DFT results

| crystal | space group | case | experimental value | functional | result |
|---|---|---|---|---|---|
| 4H-Cu | #194 | - | Cu (Fm-3m): density 8960 kg/m³ (at STP) | PBE | unit-cell edge length a 2.563 angstrom; lattice constant c 8.431 angstrom; ρ 8.800 g/cc; nearest-neighbor distance averaged over all atoms 2.563 angstrom |
| tetragonal TiSiO4 | #109 | at 1.5 GPa | - | PBE | unit-cell edge length a 6.228 angstrom; lattice constant c 5.747 angstrom; ρ 4.170 g/cc; nearest-neighbor distance averaged over all atoms 1.800 angstrom; min. O–1NN distance 1.751 angstrom; d_max from O to its first coordination shell 1.979 angstrom |
| RuRhCo2 | P3m1 | -0.75% biaxial strain in the (0001) plane | - | PBEsol | unit-cell edge length a 2.598 angstrom; lattice constant c 8.212 angstrom; ρ 11.13 g/cc; nearest-neighbor distance averaged over all atoms 2.484 angstrom; min. Co–1NN distance 2.422 angstrom; d_max from Co to its first coordination shell 2.598 angstrom |
| InGa2AlSb4 | Pmm2 | -0.8% biaxial strain in the (001) plane | - | r²SCAN | unit-cell edge length a 4.381 angstrom; b-axis length 4.384 angstrom; lattice constant c 12.60 angstrom; ρ 5.274 g/cc; nearest-neighbor distance averaged over all atoms 2.681 angstrom; min. Ga–1NN distance 2.660 angstrom |
| rhombohedral Co2PdNi4 | #166 | - | - | PBE | unit-cell edge length a 2.554 angstrom; lattice constant c 43.34 angstrom; ρ 9.338 g/cc; nearest-neighbor distance averaged over all atoms 2.482 angstrom; min. Co–1NN distance 2.462 angstrom; d_max from Co to its first coordination shell 2.674 angstrom |
| WMoO4 | P-6m2 | - | - | PBE+D3(BJ) | unit-cell edge length a 2.823 angstrom; lattice constant c 9.999 angstrom; ρ 8.272 g/cc; nearest-neighbor distance averaged over all atoms 2.043 angstrom |
| orthorhombic Ag3Cu3Sn2 | #25 | +1.5% biaxial strain in the (100) plane | - | LDA | unit-cell edge length a 4.383 angstrom; b-axis length 5.800 angstrom; lattice constant c 4.963 angstrom; ρ 9.892 g/cc; nearest-neighbor distance averaged over all atoms 2.700 angstrom; min. Cu–1NN distance 2.651 angstrom |
| monoclinic GeBr4 | #14 | at 3 GPa | GeBr4 (P21/c): a = 10.183, b = 6.779, c = 10.292 Å (single crystal, 93 K, single-crystal X-ray diffraction, on the paper's own axes) | r²SCAN+D3(BJ) | unit-cell edge length a 9.457 angstrom; b-axis length 6.351 angstrom; lattice constant c 9.533 angstrom; ρ 4.642 g/cc; nearest-neighbor distance averaged over all atoms 2.269 angstrom; min. Br–1NN distance 2.266 angstrom |
| hexagonal Co3Al9Si | #194 | - | - | PBE | unit-cell edge length a 7.452 angstrom; lattice constant c 7.468 angstrom |
| rhombohedral BiSbSe3 | #160 | - | - | PBE+D3(BJ) | unit-cell edge length a 4.085 angstrom; lattice constant c 28.23 angstrom; ρ 6.932 g/cc; nearest-neighbor distance averaged over all atoms 2.865 angstrom |
| LiInW2O8 | C2/c | - | a = 9.581, b = 11.591, c = 4.957 Å (293 K, powder X-ray diffraction, on the paper's own axes), density 7.31 g/cm³ (single crystal) | PBEsol | unit-cell edge length a 9.596 angstrom; b-axis length 11.65 angstrom; lattice constant c 4.959 angstrom; ρ 7.401 g/cc; nearest-neighbor distance averaged over all atoms 1.888 angstrom; β (conventional cell) 91.06 degrees |
| monoclinic TiRuNi2Si8 | #10 | - | - | r²SCAN | unit-cell edge length a 6.262 angstrom; b-axis length 3.766 angstrom; lattice constant c 7.505 angstrom; ρ 4.775 g/cc; nearest-neighbor distance averaged over all atoms 2.340 angstrom; β (conventional cell) 105.2 degrees |
| cubic BaZrO3 | #221 | at 6 GPa | BaZrO3 (cubic perovskite, Pm-3m) at ambient pressure: a = 4.181 Å, density 6.23 g/cm³ (theoretical density) | PBEsol | unit-cell edge length a 4.143 angstrom; ρ 6.457 g/cc; nearest-neighbor distance averaged over all atoms 2.243 angstrom; average of the 12 shortest interatomic distances from the Ba site 2.930 angstrom |
| trigonal PbZnS2 | #156 | - | - | rev-vdW-DF2 | unit-cell edge length a 3.856 angstrom; lattice constant c 14.46 angstrom; ρ 6.007 g/cc; nearest-neighbor distance averaged over all atoms 2.509 angstrom |
| orthorhombic ordered W0.75Mo0.25O3 | #25 | - | - | PBEsol | unit-cell edge length a 5.301 angstrom; b-axis length 10.61 angstrom; lattice constant c 3.957 angstrom; ρ 6.266 g/cc; nearest-neighbor distance averaged over all atoms 1.818 angstrom; min. W–1NN distance 1.752 angstrom |
| rhombohedral ordered In0.5Ga0.5P0.75As0.25 | #160 | +1.5% uniaxial strain along [0001] | - | r²SCAN | unit-cell edge length a 4.033 angstrom; lattice constant c 40.52 angstrom; ρ 4.686 g/cc; nearest-neighbor distance averaged over all atoms 2.452 angstrom; min. In–1NN distance 2.517 angstrom; d_max from In to its first coordination shell 2.641 angstrom |
| hexagonal ordered W0.5Mo0.5Co3 | #187 | - | - | PBE | unit-cell edge length a 5.100 angstrom; lattice constant c 4.085 angstrom; ρ 11.43 g/cc; nearest-neighbor distance averaged over all atoms 2.496 angstrom |
| tetragonal CrO | #131 | +0.8% biaxial strain in the (001) plane | - | r²SCAN | unit-cell edge length a 2.961 angstrom; lattice constant c 5.344 angstrom; ρ 4.820 g/cc; nearest-neighbor distance averaged over all atoms 1.994 angstrom; min. Cr–1NN distance 1.994 angstrom; d_max from Cr to its first coordination shell 1.994 angstrom |
| monoclinic Si8C7Ge | #6 | -1% biaxial strain in the (001) plane | - | PBE | unit-cell edge length a 5.519 angstrom; b-axis length 3.121 angstrom; lattice constant c 10.63 angstrom; ρ 3.459 g/cc; nearest-neighbor distance averaged over all atoms 1.919 angstrom; min. Ge–1NN distance 2.201 angstrom |
| CuAu-type NiPt | - | no spin | - | PBEsol | unit-cell edge length a 2.686 angstrom; lattice constant c 3.531 angstrom; ρ 16.55 g/cc; nearest-neighbor distance averaged over all atoms 2.593 angstrom |
| SiAl7 | P4/mmm | - | - | PBEsol | unit-cell edge length a 5.742 angstrom; lattice constant c 3.860 angstrom; ρ 2.831 g/cc; nearest-neighbor distance averaged over all atoms 2.794 angstrom |
| tetragonal Ta2NbWRu4 | #99 | at 8 GPa | - | r²SCAN | unit-cell edge length a 2.965 angstrom; lattice constant c 13.83 angstrom; ρ 14.24 g/cc; nearest-neighbor distance averaged over all atoms 2.679 angstrom; min. W–1NN distance 2.630 angstrom; d_max from W to its first coordination shell 2.965 angstrom |
| monoclinic In3Al2GaP3As3 | #8 | -2% uniaxial strain along [001] | - | PBEsol | unit-cell edge length a 7.063 angstrom; b-axis length 12.35 angstrom; lattice constant c 6.923 angstrom; ρ 4.558 g/cc; nearest-neighbor distance averaged over all atoms 2.419 angstrom; min. In–1NN distance 2.516 angstrom |
| rhombohedral Sc3GaO6 | #146 | - | - | LDA | unit-cell edge length a 5.200 angstrom; lattice constant c 13.84 angstrom; ρ 4.620 g/cc; nearest-neighbor distance averaged over all atoms 1.993 angstrom; min. Sc–1NN distance 2.017 angstrom; d_max from Sc to its first coordination shell 2.171 angstrom |
| orthorhombic InGa2As2Sb | #44 | -1% biaxial strain in the (001) plane | - | PBEsol | unit-cell edge length a 4.149 angstrom; b-axis length 12.54 angstrom; lattice constant c 6.000 angstrom; ρ 5.597 g/cc; nearest-neighbor distance averaged over all atoms 2.509 angstrom; min. Sb–1NN distance 2.627 angstrom |
| Sr2CdFeO4 | I4/mmm | - | - | PBEsol | unit-cell edge length a 5.807 angstrom; lattice constant c 6.698 angstrom; ρ 5.991 g/cc; nearest-neighbor distance averaged over all atoms 2.114 angstrom; min. Cd–1NN distance 2.233 angstrom; d_max from Cd to its first coordination shell 2.233 angstrom |
| YPdInO4 | I4mm | - | - | PBE | unit-cell edge length a 3.933 angstrom; lattice constant c 11.66 angstrom; ρ 6.889 g/cc; nearest-neighbor distance averaged over all atoms 2.139 angstrom |
| tetragonal ordered Ba0.5Sr0.5TiO3 | #99 | +1.5% biaxial strain in the (001) plane | - | PBEsol | unit-cell edge length a 3.988 angstrom; lattice constant c 7.811 angstrom; ρ 5.570 g/cc; nearest-neighbor distance averaged over all atoms 2.113 angstrom; min. Sr–1NN distance 2.729 angstrom; d_max from Sr to its first coordination shell 2.820 angstrom |
| tetragonal Hf2N | #136 | +2.4% biaxial strain in the (001) plane | - | PBEsol | unit-cell edge length a 5.415 angstrom; lattice constant c 3.184 angstrom; ρ 13.20 g/cc; nearest-neighbor distance averaged over all atoms 2.226 angstrom; min. Hf–1NN distance 2.226 angstrom; d_max from Hf to its first coordination shell 2.273 angstrom |
| orthorhombic Ba3ZrTi2O9 | #65 | -1.6% uniaxial strain along [100] | - | PBE | unit-cell edge length a 5.696 angstrom; b-axis length 17.42 angstrom; lattice constant c 4.141 angstrom; ρ 6.006 g/cc; nearest-neighbor distance averaged over all atoms 2.172 angstrom; min. O–1NN distance 1.969 angstrom |
| monoclinic ordered ThSbSe0.5S0.5 | #11 | at 3 GPa | - | r²SCAN | unit-cell edge length a 8.389 angstrom; b-axis length 4.189 angstrom; lattice constant c 8.613 angstrom; ρ 8.982 g/cc; nearest-neighbor distance averaged over all atoms 2.935 angstrom; average of the 8 shortest interatomic distances from the Sb site 3.124 angstrom |
| cubic Li2AuSn | #216 | at 5 GPa | Li2AuSn (F-43m) at ambient pressure: a = 6.438 Å (diffraction) | r²SCAN | unit-cell edge length a 6.338 angstrom; ρ 8.596 g/cc; nearest-neighbor distance averaged over all atoms 2.745 angstrom; average of the 8 shortest interatomic distances from the Sn site 2.745 angstrom |